Calculated properties

r2SCAN+rVV10 run on HfTi in P-6m2 finished: average volume per atom = 20 Å^3/atom
vdW-DF3-opt2 run on FSeSr in #64 finished: average volume per atom = 22 Å^3/atom
DFT-r2SCAN run on rock salt thorium monoselenide finished: E_f = -1.7 eV per atom
r2SCAN, from the Fermi surface run on Ni3Sb2Se2 in #164 finished: mean plasma frequency = 3.71 eV
r2SCAN+rVV10 run on antiperovskite BPbSc3 finished: total magnetic moment per atom = 0.0 μB/atom
DFT-r2SCAN run on B20 AlPt in #198 finished: average volume per atom = 15 Å^3/atom
DFT-r2SCAN run on BaZrF6 in Cmme finished: average volume per atom = 15 Å^3/atom [expt.: volume = 15.02 Å³/atom (293 K, diffraction)]
PBEsol run on Si: silicon with 4 Si added, in charge state +2, structure 89be7d finished: E − E_initial = -0.28 eV
r2SCAN run on sodium-doped Cu2O with a dopant concentration of 10^18 cm⁻³, grown at 600 °C and anion share 0.4 finished: common logarithm of the number of holes per cubic centimeter = 19.14, log10 of the compensating charge density in cm⁻³ = 13.69
DFT-HSE06 run on AlInS2 in #14 finished: calculated E_gap = 2.0 eV
DFT-r2SCAN run on Ba2MgSn2 in #63 finished: average volume per atom = 36 Å^3/atom
r2SCAN+rVV10 run on BaS4Zr2 in #139, (001)-oriented surface finished: vacuum work function = 3.3 eV
r2SCAN+D4 run on NbO2Cl in P4/nmm finished: total magnetic moment per atom = 0.0 μB/atom
r2SCAN+rVV10 run on I2O2Pb3 in #12 finished: E_f = -1.0 eV per atom
DFT-r2SCAN run on PrPdP in P63/mmc finished: average volume per atom = 21 Å^3/atom
DFT-r2SCAN run on Co2IPr2Si2 in #11 (remark: 4f levels left out) finished: calculated E_gap = 0.0 eV